Simulation summary

BeCO3 (Ama2), gap: HSE06, wavelength: 589, thickness: 500 by an independent-particle absorption spectrum (r²SCAN, shifted to HSE06's gap) -> computed height of the onset of absorption above the band gap 0.24 eV, spread of the onset of absorption between polarisations 0.37 eV, absorption coefficient at 589 nm 0.00 per μm, limiting solar efficiency of a film 500 nm thick 0.0 %, refractive index at 589 nm 1.56, birefringence at 589 nm 0.144
bismuth tellurium chloride (BiTeCl) (P63mc, #186), gap: HSE06, wavelength: 589, thickness: 500 by an independent-particle absorption spectrum (r²SCAN+D4, shifted to HSE06's gap) -> computed height of the onset of absorption above the band gap 0.32 eV, spread of the onset of absorption between polarisations 0.44 eV, absorption coefficient at 589 nm 0.91 per μm, limiting solar efficiency of a film 500 nm thick 18.5 %
vacancy-ordered double perovskite cesium hexabromoplatinate(IV), gap: HSE06, wavelength: 589, thickness: 500 by an independent-particle absorption spectrum (r²SCAN+rVV10, shifted to HSE06's gap) -> computed height of the onset of absorption above the band gap 0.58 eV, spread of the onset of absorption between polarisations 0.00 eV, absorption coefficient at 589 nm 0.00 per μm, limiting solar efficiency of a film 500 nm thick 6.4 %, refractive index at 589 nm 2.24, birefringence at 589 nm 0.000 [experiment: refractive index 1.972 (powder, at 589 nm, grain immersion in white light)]
LuYO3 (Cm, #8), gap: HSE06, wavelength: 589, thickness: 500 by an independent-particle absorption spectrum (r²SCAN, shifted to HSE06's gap) -> computed height of the onset of absorption above the band gap 0.32 eV, spread of the onset of absorption between polarisations 0.14 eV, absorption coefficient at 589 nm 0.00 per μm, limiting solar efficiency of a film 500 nm thick 0.0 %, refractive index at 589 nm 1.99, birefringence at 589 nm 0.046
RbTl3Br2Cl2 (R-3m), gap: HSE06, wavelength: 589, thickness: 500 by an independent-particle absorption spectrum (r²SCAN+rVV10, shifted to HSE06's gap) -> computed height of the onset of absorption above the band gap 0.00 eV, spread of the onset of absorption between polarisations 0.01 eV, absorption coefficient at 589 nm 0.00 per μm, limiting solar efficiency of a film 500 nm thick 0.8 %, refractive index at 589 nm 2.25, birefringence at 589 nm 0.056
scheelite-type strontium tungsten oxide, gap: HSE06, wavelength: 589, thickness: 500 by an independent-particle absorption spectrum (r²SCAN, shifted to HSE06's gap) -> computed height of the onset of absorption above the band gap 0.16 eV, refractive index at 589 nm 1.94, birefringence at 589 nm 0.033 [experiment: refractive index 1.9267 (scheelite, single crystal, at 435.8 nm, in the basal plane, minimum deviation prism)]
Ta3SI7 (P3m1, #156), gap: HSE06, wavelength: 808, thickness: 500 by an independent-particle absorption spectrum (r²SCAN+rVV10, shifted to HSE06's gap) -> computed height of the onset of absorption above the band gap 0.09 eV, refractive index at 808 nm 3.24, birefringence at 808 nm 0.572
Ca2MgP2 (Pnma, #62), gap: HSE06, wavelength: 589, thickness: 500 by an independent-particle absorption spectrum (r²SCAN, shifted to HSE06's gap) -> computed height of the onset of absorption above the band gap 0.31 eV, spread of the onset of absorption between polarisations 0.32 eV, absorption coefficient at 589 nm 0.04 per μm, limiting solar efficiency of a film 500 nm thick 13.8 %, refractive index at 589 nm 3.00, birefringence at 589 nm 0.010
cadmoindite (cadmium thioindate), gap: G0W0, wavelength: 480, thickness: 500 by an independent-particle absorption spectrum (r²SCAN+rVV10, shifted to G0W0's gap) -> computed height of the onset of absorption above the band gap 0.36 eV, refractive index at 480 nm 2.70, birefringence at 480 nm 0.000 [experiment: refractive index 2.55]
chalcopyrite lithium gallium diselenide, gap: HSE06, wavelength: 589, thickness: 500 by an independent-particle absorption spectrum (r²SCAN, shifted to HSE06's gap) -> computed height of the onset of absorption above the band gap 0.09 eV, spread of the onset of absorption between polarisations 0.18 eV, absorption coefficient at 589 nm 0.00 per μm, limiting solar efficiency of a film 500 nm thick 3.2 %, Abbe number 12.0
K2LiTlCl6 (Fm-3m, #225), gap: HSE06, wavelength: 589, thickness: 500 by an independent-particle absorption spectrum (r²SCAN+rVV10, shifted to HSE06's gap) -> computed height of the onset of absorption above the band gap 0.48 eV, spread of the onset of absorption between polarisations 0.00 eV, absorption coefficient at 589 nm 0.00 per μm, limiting solar efficiency of a film 500 nm thick 1.4 %, refractive index at 589 nm 1.83, birefringence at 589 nm 0.000
calcium metatantalate (CaTa2O6) (Pmc21, #26), gap: HSE06, wavelength: 589, thickness: 500 by an independent-particle absorption spectrum (r²SCAN, shifted to HSE06's gap) -> computed height of the onset of absorption above the band gap 0.32 eV, spread of the onset of absorption between polarisations 0.21 eV, absorption coefficient at 589 nm 0.00 per μm, limiting solar efficiency of a film 500 nm thick 0.0 %, refractive index at 589 nm 2.13, birefringence at 589 nm 0.021
Na4SrP2 (R-3m, #166), gap: HSE06, wavelength: 589, thickness: 500 by an independent-particle absorption spectrum (r²SCAN, shifted to HSE06's gap) -> computed height of the onset of absorption above the band gap 0.07 eV, refractive index at 589 nm 3.06, birefringence at 589 nm 0.190
SnP7 (R-3), gap: HSE06, wavelength: 589, thickness: 500 by an independent-particle absorption spectrum (r²SCAN, shifted to HSE06's gap) -> computed height of the onset of absorption above the band gap 0.03 eV, spread of the onset of absorption between polarisations 0.59 eV, absorption coefficient at 589 nm 0.00 per μm, limiting solar efficiency of a film 500 nm thick 15.0 %, refractive index at 589 nm 3.15, birefringence at 589 nm 0.252
KCuHfSe3 (Cmcm, #63), gap: HSE06, wavelength: 589, thickness: 500 by an independent-particle absorption spectrum (r²SCAN+rVV10, shifted to HSE06's gap) -> computed height of the onset of absorption above the band gap 0.08 eV, absorption coefficient at 589 nm 3.83 per μm, limiting solar efficiency of a film 500 nm thick 29.3 %, refractive index at 589 nm 3.15, birefringence at 589 nm 0.759
sodium sulfhydrate (NaSH) (P21/m, #11), gap: G0W0, wavelength: 589, thickness: 500 by an independent-particle absorption spectrum (r²SCAN, shifted to G0W0's gap) -> computed height of the onset of absorption above the band gap 0.03 eV, refractive index at 589 nm 1.74, birefringence at 589 nm 0.022
Cs2NaInH6 (Fm-3m, #225), gap: G0W0, wavelength: 589, thickness: 500 by an independent-particle absorption spectrum (r²SCAN, shifted to G0W0's gap) -> computed height of the onset of absorption above the band gap 1.73 eV, refractive index at 589 nm 1.86, birefringence at 589 nm 0.000
IrAsP (P21/c), gap: HSE06, wavelength: 589, thickness: 500 by an independent-particle absorption spectrum (r²SCAN, shifted to HSE06's gap) -> computed height of the onset of absorption above the band gap 0.50 eV, spread of the onset of absorption between polarisations 0.20 eV, absorption coefficient at 589 nm 7.05 per μm, limiting solar efficiency of a film 500 nm thick 17.6 %, refractive index at 589 nm 4.86, birefringence at 589 nm 0.614
Cs4Sn3I2Br10 (C2/m, #12), gap: HSE06, wavelength: 1550, thickness: 500 by an independent-particle absorption spectrum (r²SCAN+rVV10, shifted to HSE06's gap) -> computed height of the onset of absorption above the band gap 0.06 eV, refractive index at 1550 nm 3.65, birefringence at 1550 nm 2.043
platinic bromide (PtBr4) (I41/a, #88), gap: HSE06, wavelength: 589, thickness: 500 by an independent-particle absorption spectrum (r²SCAN+rVV10, shifted to HSE06's gap) -> computed height of the onset of absorption above the band gap 0.02 eV, spread of the onset of absorption between polarisations 0.03 eV, absorption coefficient at 589 nm 0.00 per μm, limiting solar efficiency of a film 500 nm thick 19.7 %, refractive index at 589 nm 3.52, birefringence at 589 nm 0.193
TeOF2 (P41, #76), gap: HSE06, wavelength: 589, thickness: 500 by an independent-particle absorption spectrum (r²SCAN+rVV10, shifted to HSE06's gap) -> computed height of the onset of absorption above the band gap 0.05 eV, spread of the onset of absorption between polarisations 0.08 eV, absorption coefficient at 589 nm 0.00 per μm, limiting solar efficiency of a film 500 nm thick 0.0 %, refractive index at 589 nm 1.85, birefringence at 589 nm 0.014
Tl2InBr3 (Cmcm, #63), gap: HSE06, wavelength: 490, thickness: 500 by an independent-particle absorption spectrum (r²SCAN+rVV10, shifted to HSE06's gap) -> computed height of the onset of absorption above the band gap 0.04 eV, refractive index at 490 nm 2.86, birefringence at 490 nm 0.282
RbCd(CO3)F (P-6c2, #188), gap: HSE06, wavelength: 589, thickness: 500 by an independent-particle absorption spectrum (r²SCAN, shifted to HSE06's gap) -> computed height of the onset of absorption above the band gap 0.79 eV, spread of the onset of absorption between polarisations 0.07 eV, absorption coefficient at 589 nm 0.00 per μm, limiting solar efficiency of a film 500 nm thick 0.0 %, refractive index at 589 nm 1.61, birefringence at 589 nm 0.116
KInBr2 (Pnma, #62), gap: G0W0, wavelength: 589, thickness: 500 by an independent-particle absorption spectrum (r²SCAN+rVV10, shifted to G0W0's gap) -> computed height of the onset of absorption above the band gap 0.06 eV, refractive index at 589 nm 2.05, birefringence at 589 nm 0.145
Ca2CuZn2P3 (P63/mmc), gap: HSE06, wavelength: 589, thickness: 500 by an independent-particle absorption spectrum (r²SCAN, shifted to HSE06's gap) -> computed height of the onset of absorption above the band gap 1.45 eV, spread of the onset of absorption between polarisations 0.49 eV, absorption coefficient at 589 nm 0.37 per μm, limiting solar efficiency of a film 500 nm thick 6.7 %, refractive index at 589 nm 3.57, birefringence at 589 nm 0.185
gallium(III) phosphate (GaPO4) (C2, #5), gap: HSE06, wavelength: 589, thickness: 500 by an independent-particle absorption spectrum (r²SCAN, shifted to HSE06's gap) -> computed height of the onset of absorption above the band gap 0.85 eV, spread of the onset of absorption between polarisations 0.13 eV, absorption coefficient at 589 nm 0.00 per μm, limiting solar efficiency of a film 500 nm thick 0.0 %, refractive index at 589 nm 1.47, birefringence at 589 nm 0.007 [experiment: GaPO4 (quartz type, P3121): refractive index 1.603 (at 589 nm)]
LaAl2(BO3)3 (P321, #150), gap: HSE06, wavelength: 589, thickness: 500 by an independent-particle absorption spectrum (r²SCAN, shifted to HSE06's gap) -> computed height of the onset of absorption above the band gap 0.31 eV, spread of the onset of absorption between polarisations 0.10 eV, absorption coefficient at 589 nm 0.00 per μm, limiting solar efficiency of a film 500 nm thick 0.0 %, Abbe number 78.5
tetragonal CsAuI3 perovskite, gap: HSE06, wavelength: 589, thickness: 500 by an independent-particle absorption spectrum (r²SCAN+rVV10, shifted to HSE06's gap) -> computed height of the onset of absorption above the band gap 0.03 eV, spread of the onset of absorption between polarisations 0.57 eV, limiting solar efficiency of a film 500 nm thick 24.3 %, birefringence at 589 nm 1.470
CaHfPt2Sb2 (P-4m2, #115), gap: HSE06, wavelength: 589, thickness: 500 by an independent-particle absorption spectrum (r²SCAN, shifted to HSE06's gap) -> computed height of the onset of absorption above the band gap 0.18 eV, spread of the onset of absorption between polarisations 0.16 eV, absorption coefficient at 589 nm 22.85 per μm, limiting solar efficiency of a film 500 nm thick 25.4 %, refractive index at 589 nm 4.81, birefringence at 589 nm 0.095
GePO2F5 (C2, #5), gap: HSE06, wavelength: 589, thickness: 500 by an independent-particle absorption spectrum (r²SCAN, shifted to HSE06's gap) -> computed height of the onset of absorption above the band gap 0.19 eV, spread of the onset of absorption between polarisations 0.67 eV, absorption coefficient at 589 nm 0.00 per μm, limiting solar efficiency of a film 500 nm thick 0.0 %, refractive index at 589 nm 1.42, birefringence at 589 nm 0.037
Ba5SrO2(CO4)2 (C2), gap: HSE06, wavelength: 589, thickness: 500 by an independent-particle absorption spectrum (r²SCAN, shifted to HSE06's gap) -> computed height of the onset of absorption above the band gap 0.21 eV, refractive index at 589 nm 1.89, birefringence at 589 nm 0.016
Cs2Cd3Nb2S9 (P1, #1), gap: G0W0, wavelength: 589, thickness: 500 by an independent-particle absorption spectrum (r²SCAN, shifted to G0W0's gap) -> computed height of the onset of absorption above the band gap 0.03 eV, refractive index at 589 nm 2.21, birefringence at 589 nm 0.049